| formula | space group | system | method | volume [Å³/atom] | experiment |
|---|---|---|---|---|---|
| ordered TlOCl₀.₅I₀.₅ | Pmm2, orthorhombic | - | LDA | 22.7 | - |
| CuBOSe | Cc, monoclinic | - | PBEsol+U | 13.0 | - |
| ZrCoNiZn | F-43m, cubic | - | optB88-vdW | 13.9 | - |
| chalcopyrite AgAlSe2 | I-42d | +1% uniaxial strain along [100] | PBEsol | 24.1 | unstrained AgAlSe2 (I-42d): volume = 23.83 Å³/atom (diffraction) |
| TiPd₇ | I4/mmm, tetragonal | - | vdW-DF2 | 16.7 | - |
| Ba₆Cu₂AuBi₃ | Immm, orthorhombic | - | HSE06 | 36.5 | - |
| Y₂C₃N₆ | C2/m, monoclinic | -4.5% equibiaxial strain in (001) | r2SCAN | 11.8 | - |
| V₂Sn | I4/mmm, tetragonal | - | rev-vdW-DF2 | 15.7 | - |